DFT results

Calculations on KO₃Br (R3m) with DFT (PBE) yield a hole mass (harmonic mean over directions) of 1.898 m_e. With DFT (r2SCAN), we obtain for BaSrZr₂O₆ (barium strontium zirconium oxide) (I4̄2m) (remark: doubtful) a hole mass (harmonic mean over directions) of 2.514 m_e. Calculations on NiPS₃ (C2/m) (+0.5% biaxial strain in the (001) plane) with r2SCAN+rVV10 yield a hole mass (harmonic mean over directions) of 1.017 m_e, a largest spin moment on one atom of 1.362 μB, an energy relative to the unstrained cell of 0.486 meV/atom and a mean in-plane stress, positive in tension of 0.954 GPa. In the lab, unstrained NiPS3 (monoclinic layered honeycomb, C2/m) shows an ordered moment of 1.05 μB (for Ni, quoted from earlier experiment). Calculations on ScGa₂AlO₆ (scandium gallium aluminum oxide) (R3) with DFT (PBE) (remark: doubtful) yield a hole mass (harmonic mean over directions) of 2.104 m_e. Calculations on AgTaS3 (R3c) with DFT (PBE) yield a hole mass (harmonic mean over directions) of 0.893 m_e, a shear modulus (Hill average) of 18.23 GPa, a Young's modulus (Hill average) of 50.21 GPa, an elastic constant C11 of 109.9 GPa and an elastic constant C12 of 65.52 GPa. With DFT (PBE), we obtain for AlBNP (P3m1) (-3% biaxial strain in the (0001) plane) a hole mass (harmonic mean over directions) of 0.393 m_e, an energy relative to the unstrained cell of 30.10 meV/atom and a mean in-plane stress, positive in tension of -14.44 GPa. With DFT (PBEsol), we obtain for GeSi₂O₆ (C2) (+0.75% uniaxial strain along [001]) (remark: doubtful) a hole mass (harmonic mean over directions) of 3.571 m_e. With RPBE, we obtain for a two-dimensional (2D) nanosheet of WSSe (+3% uniaxial strain in its plane, at right angles to a shortest lattice vector, other dimensions held) a hole mass (harmonic mean over directions) of 0.408 m_e. With PBE+D3(BJ), we obtain for Ga₅Al₃Se₈ (gallium aluminum selenide) (P3m1) (+3% biaxial strain in the (0001) plane, other dimensions held) a hole mass (harmonic mean over directions) of 0.252 m_e, an energy relative to the unstrained cell of 14.35 meV/atom and a mean in-plane stress, positive in tension of 3.120 GPa. With mBJ, we obtain for bridgmanite (MgSiO₃) (+1.5% uniaxial strain along [100], other dimensions held) a hole mass (harmonic mean over directions) of 1.711 m_e. Calculations on CdZn₃SSe₃ (R3m) (-1% uniaxial strain along [1-100]) with DFT (r2SCAN) yield a hole mass (harmonic mean over directions) of 0.336 m_e, an energy relative to the unstrained cell of 0.530 meV/atom and a uniaxial stress, positive in tension of -0.680 GPa. Calculations on ScSi₂NbO₈ (I4̄m2) with DFT (LDA) yield a hole mass (harmonic mean over directions) of 2.384 m_e. Calculations on HfGeO4 (Pmn21) (on the lattice of HfTiO4) with vdW-DF2 yield a hole mass (harmonic mean over directions) of 3.323 m_e. With DFT (LDA), we obtain for SrCaC₂O₆ (Pmc2₁) (+2.25% biaxial strain in the (001) plane, other dimensions held) (remark: doubtful) a hole mass (harmonic mean over directions) of 3.876 m_e. With DFT (LDA), we obtain for MgZn₃S₄ (magnesium zinc sulfide) (Pmm2) (+3% biaxial strain in the (001) plane, other dimensions held) a hole mass (harmonic mean over directions) of 0.448 m_e, an energy relative to the unstrained cell of 17.23 meV/atom and a mean in-plane stress, positive in tension of 4.362 GPa. With DFT (PBEsol), we obtain for GeSnO₃ (Amm2) a hole mass (harmonic mean over directions) of 1.762 m_e. Calculations on TaNbO₅ (tantalum niobium oxide) (P2/m) (-2.4% biaxial strain in the (001) plane) with DFT (r2SCAN) (remark: doubtful) yield a hole mass (harmonic mean over directions) of 3.611 m_e. Calculations on KLaSn₂O₆ (potassium lanthanum tin oxide) (P4/mmm) (+1% biaxial strain in the (110) plane) with r2SCAN+rVV10 (remark: doubtful) yield a hole mass (harmonic mean over directions) of 1.757 m_e. With DFT (PBE), we obtain for KLaTi₂O₆ (potassium lanthanum titanium oxide) (Pmm2) (on the lattice of KLaZr2O6) a hole mass (harmonic mean over directions) of 1.735 m_e. With DFT (PBEsol), we obtain for Li₄ZrCO₆ (C2) (on the lattice of Li4TiCO6) (remark: doubtful) a hole mass (harmonic mean over directions) of 1.913 m_e. With PW91, we obtain for SiMoN₂F₄ (Amm2) (on the lattice of GeMoN2F4) (remark: doubtful) a hole mass (harmonic mean over directions) of 1.873 m_e. Calculations on CdHgZn₂S₄ (cadmium mercury zinc sulfide) (P3m1) with DFT (PBE) yield a hole mass (harmonic mean over directions) of 0.323 m_e. With DFT (PBEsol), we obtain for CuGaSi2O6 (C2/c) (on the lattice of CuAlSi2O6) a hole mass (harmonic mean over directions) of 4.828 m_e. Calculations on Mg5ZnO6 (P-6m2) with optB88-vdW yield a hole mass (harmonic mean over directions) of 2.307 m_e. With DFT (PBEsol), we obtain for GaAlO3 (R3c) (+1.5% uniaxial strain along [0001]) a hole mass (harmonic mean over directions) of 1.432 m_e, an energy relative to the unstrained cell of 2.075 meV/atom and a uniaxial stress, positive in tension of 5.142 GPa. Calculations on Ba₃O₂S (I4/mmm) with DFT (LDA) (remark: doubtful) yield a hole mass (harmonic mean over directions) of 1.054 m_e. Calculations on CdSbScS4 (I-4) with DFT (PBE) yield a hole mass (harmonic mean over directions) of 0.927 m_e. With DFT (PBE), we obtain for Zn₂Sn₂P₃As (C2) (+1% biaxial strain in the (010) plane) a hole mass (harmonic mean over directions) of 0.094 m_e, an energy relative to the unstrained cell of 1.435 meV/atom and a mean in-plane stress, positive in tension of 0.957 GPa. Calculations on Ga₅Al₃Te₈ (gallium aluminum telluride) (P3m1) with DFT (LDA) (remark: doubtful: the gap is so narrow that the bands may be inverted) yield a hole mass (harmonic mean over directions) of 0.177 m_e. With DFT (r2SCAN), we obtain for In3Al2As3P2 (R3m) a hole mass (harmonic mean over directions) of 0.188 m_e. Calculations on ZrHf₃O₈ (zirconium hafnium oxide) (P2/m) (on the lattice of ZrTi3O8) with DFT (PBE) (remark: doubtful) yield a hole mass (harmonic mean over directions) of 4.297 m_e. Calculations on KPb₂Br₅ (potassium lead bromide) (I4/mcm) with DFT (PBE) yield a hole mass (harmonic mean over directions) of 1.491 m_e.